First-principles data

Formula, Symmetry, System, experimental value, Theory, Remark, Result
NdAg7Mn7InF48, "P1, no. 1", -, -, r²SCAN+U, 4f moments left out; the magnetic order is undecided, largest local moment 2.47 μ_B; μ0M 0.19 T; energy of the lowest non-ferromagnetic order relative to the ferromagnetic state -12 meV per magnetic atom
MgInSnAs3, "Imm2, no. 44", -, -, HSE06, -, calculated band gap 0.50 eV
CaY4Sb4Te, "I4/mmm, no. 139", -, -, r2SCAN, -, ΔHf -1.48 eV atom⁻¹
Na2Zn3Sn2S8, Pc, -, -, r2SCAN, -, volumetric mass density 3.42 g/cm^3; energy of cohesion 3.30 eV atom⁻¹
La6MoO12, "R-3, no. 148", -, -, r2SCAN, -, average volume per atom 16.0 A^3/atom
Hg3Zn7Si10As20, "C2, no. 5", -, -, r2SCAN, -, average volume per atom 22.2 A^3/atom
Au2AlGe3As, "Pmma, no. 51", -, -, r2SCAN, -, bulk elastic modulus 81 GPa
CsHf6Te2Se2, "P4mm, no. 99", -, -, r²SCAN+rVV10, -, shear modulus 28 GPa; Young's modulus 70 GPa
Zn2PBr, "Pna2_1, no. 33", -, -, "the study of doping limits (r²SCAN, against HSE06's band edges)", -, "Fermi-level limit for hole doping, measured upward from the top of the valence band 0.74 eV; n-type doping limit below the conduction band minimum 0.95 eV; minimum of the electron and hole doping limits 0.74 eV"
Zn2NHF2, "Cc, no. 9", -, -, "derived from HSE06, and from the study of self-trapping (r²SCAN, with the carrier's self-interaction removed), with any spin-orbit correction", -, "calculated conduction band minimum relative to the small hole polaron level, with any spin-orbit correction to Eg 2.11 eV"
Cs2MgS3, "Pbcm, no. 57", -, -, r²SCAN+rVV10, -, volumetric mass density 3.37 g/cm^3; energy relative to competing phases 60 meV atom⁻¹; energy of cohesion 3.39 eV atom⁻¹
TiNb2C3, "Immm, no. 71", -, -, r2SCAN, -, magnetic moment per atom 0.00 Bohr magnetons per atom
CsRbSiTe3, C2/m, -, -, r²SCAN+rVV10, -, ΔHf -0.81 eV atom⁻¹
YZr5GeN2Te, Pmmn, -, -, r2SCAN, -, ΔHf -1.24 eV atom⁻¹
Zn3Al2Sn3As8, "I-43m, no. 217", -, -, r²SCAN+rVV10, -, average volume per atom 24.4 A^3/atom
HgCdAl4Te8, "C2, no. 5", -, -, r²SCAN+rVV10, -, average volume per atom 32.0 A^3/atom
Be3B13N15, "R3m, no. 160", -, -, r2SCAN, -, electronic part of the relative permittivity at the r²SCAN level 4.53
MgIn2S4, Pnma, -, "MgIn2S4 (spinel, Fd-3m): density = 4.132 g/cm³ (X-ray density)", r2SCAN, -, volumetric mass density 4.06 g/cm^3; energy relative to competing phases 62 meV atom⁻¹; energy of cohesion 3.59 eV atom⁻¹
Lu6MgPt7(10-10), "R-3, no. 148", -, -, r2SCAN, -, vacuum work function 3.47 eV
Mn2Ti2F15, "P2_1, no. 4", -, -, r²SCAN+U+rVV10, -, ΔHf -3.08 eV atom⁻¹
Sr3Nd4O9, "C2/m, no. 12", -, -, r²SCANh, -, average volume per atom 16.6 A^3/atom
(H3O)UO2(HSeO3)(SeO4), "P2_1/c, no. 14", (10-2)-oriented surface, -, r²SCAN+D4, -, valence band maximum below the vacuum level 7.88 eV
YCuTh2O5S, "P4/nmm, no. 129", -, -, r2SCAN, -, average volume per atom 14.9 A^3/atom
Sc6C3Sb2HF, "P3m1, no. 156", -, -, r2SCAN, -, ΔHf -1.19 eV atom⁻¹
B2 PtAl, Pm-3m, "neutral Al vacancy, Al-rich", -, r2SCAN, -, defect formation enthalpy ΔHf 1.37 eV
Sr2PdO3, "Immm, no. 71", -, "density = 6.06 g/cm³ (X-ray density, X-ray powder diffraction)", r²SCAN+rVV10, -, volumetric mass density 6.13 g/cm^3; energy relative to competing phases -39 meV atom⁻¹; energy of cohesion 5.15 eV atom⁻¹
RhSbP, "P2_1/c, no. 14", -, -, HSE06, -, calculated band gap 0.75 eV
BiCoTeO6, "P-31c, no. 163", -, -, r2SCAN, -, volumetric mass density 7.32 g/cm^3; energy relative to competing phases -45 meV atom⁻¹; energy of cohesion 4.20 eV atom⁻¹
KMnO4, Pnma, -, volume = 16.20 Å³/atom (diffraction), r²SCAN+U, -, average volume per atom 15.7 A^3/atom
Mg2Sn3Se6S2, "P2_13, no. 198", -, -, r²SCAN+rVV10, -, shear modulus 22 GPa; Young's modulus 57 GPa
Cs8Hf2Zr2Ti11GeO35Te, "P1, no. 1", -, -, r2SCAN, -, ΔHf -3.02 eV atom⁻¹
Ba2Cu2Te(01-15), "R-3m, no. 166", -, -, r2SCAN, -, vacuum work function 2.66 eV